Computed values

When Al2BAs3 in P3m1 is calculated with DFT-PBE (remark: doubtful: it includes the strain energy of another functional's geometry), the energy of formation is -0.13 eV/atom. When tetragonal InN4Sc2Y in I4/mmm is calculated with PET-MAD-S 1.6 (machine-learned potential), the energy of formation is -1.54 eV/atom. When monoclinic As4CsO8Rb3 in Pm is calculated with SCAN (remark: doubtful: it includes the strain energy of another functional's geometry), the energy of formation is -1.70 eV/atom. We ran DFT-PBE on orthorhombic Ga2SSb2SeTe4 in Imm2 (remark: doubtful: it includes the strain energy of another functional's geometry) and found that its energy of formation is -0.07 eV/atom. In the lab, Ge3N4 (phase not stated) shows a formation enthalpy of -68.2 kJ/mol (298 K). We ran DFT-PBE on phenacite-type Ge3N4 (remark: doubtful) and found that its energy of formation is 0.01 eV/atom. When PdNiGe2 in Pmn21 is calculated with DFT (r2SCAN), the energy of formation is -0.31 eV/atom. We ran DFT (r2SCAN) on tetragonal GeLi4O10SiTi2 in P-4m2 (remark: doubtful: it includes the strain energy of another functional's geometry) and found that its energy of formation is -2.75 eV/atom. When Sr2TiNbO6 in I4/m is calculated with DFT-PBEsol, the energy of formation is -3.14 eV/atom. When Si3SnC2 in P321 is calculated with DFT (LDA), the energy of formation is 0.31 eV/atom. When monoclinic AlCa4Li7 in P2/m is calculated with DFT-PBEsol, the energy of formation is -0.05 eV/atom. When monoclinic Li2NbO6Ta in C2/m is calculated with SevenNet-0 (machine-learned potential), the energy of formation is -2.57 eV/atom. We ran DFT (LDA) on monoclinic Al2Mg2N8Si3Zn in Pm and found that its energy of formation is -1.34 eV/atom. When orthorhombic NbS2Se2W in Pmm2 is calculated with PET-OMAD-S (machine-learned potential) (remark: doubtful: it includes the strain energy of another functional's geometry), the energy of formation is -0.88 eV/atom. Experiment gives O2Si (alpha, P3121) a formation enthalpy of -910.94 kJ/mol (298 K). We ran SevenNet-l3i5 (machine-learned potential) on hexagonal O2Si in P6422 and found that its energy of formation is -2.79 eV/atom. We ran PET-OMAD-S+D3(BJ) (machine-learned potential) on a two-dimensional structure of trigonal Ga2SeTe in P-3m1 (layer number N = 1) and found that its energy of formation is -0.26 eV/atom. When NaPF6 in Fm-3m is calculated with PET-MAD-S 1.6 (machine-learned potential), the energy of formation is -2.97 eV/atom. When monoclinic As2Nb in C2/m is calculated with DFT (LDA) (remark: doubtful: it includes the strain energy of another functional's geometry), the energy of formation is -0.58 eV/atom. We ran DFT (r2SCAN) on monoclinic Cd6S4SeTe in Cm and found that its energy of formation is -0.62 eV/atom. When monoclinic CdCu2Mg2O6Zn in Cm is calculated with DFT-PBE, the energy of formation is -1.38 eV/atom. We ran DFT-PBEsol on rhombohedral C2NbTi in R-3m and found that its energy of formation is -0.81 eV/atom. In experiments on S2Ti (P-3m1), the formation enthalpy is -407 kJ/mol (powder, thermochemical tables of Kubaschewski et al.). We ran PET-OMat-S (machine-learned potential) on trigonal S2Ti in P-3m1 (remark: doubtful: it includes the strain energy of another functional's geometry) and found that its energy of formation is -1.26 eV/atom. We ran DFT (LDA) on triclinic PdPtS2Se2 in P-1 (remark: doubtful: it relaxed to a cell whose proportions differ from the given one's by over 8%) and found that its energy of formation is -0.27 eV/atom. When hexagonal MoN2V in P-6m2 is calculated with PET-MAD-S 1.6 (machine-learned potential), the energy of formation is -0.89 eV/atom. As measured, SeTl (I4/mcm) has a formation enthalpy of -14.57 kcal/mol (298 K). When tetragonal SeTl is calculated with optB86b-vdW (remark: doubtful: it includes the strain energy of another functional's geometry), the energy of formation is -0.26 eV/atom. We ran PET-OMAD-S (machine-learned potential) on orthorhombic BaTe6Zr in Amm2 (remark: doubtful: it includes the strain energy of another functional's geometry) and found that its energy of formation is -0.72 eV/atom. We ran DFT-PBEsol on trigonal Ba3O9SnZr2 in P-3m1 and found that its energy of formation is -3.04 eV/atom. When monoclinic Ag2CuSn in P21/m is calculated with DFT (r2SCAN) (remark: doubtful: it includes the strain energy of another functional's geometry), the energy of formation is 0.07 eV/atom. We ran SevenNet-0 (machine-learned potential) on orthorhombic GeSiTi in Fdd2 and found that its energy of formation is -0.51 eV/atom. When hexagonal Co2GeNiSi in P-6m2 is calculated with PET-OMat-S (machine-learned potential), the energy of formation is -0.27 eV/atom. When orthorhombic CeLaTe6 in Amm2 is calculated with DFT (r2SCAN) (remark: doubtful: it includes the strain energy of another functional's geometry), the energy of formation is -1.19 eV/atom. When trigonal AlAsGaN in P3m1 is calculated with MACE-MPA-0 (machine-learned potential), the energy of formation is -0.48 eV/atom. We ran DFT-PBEsol on tetragonal Mo3W in P4/mmm and found that its energy of formation is -0.01 eV/atom.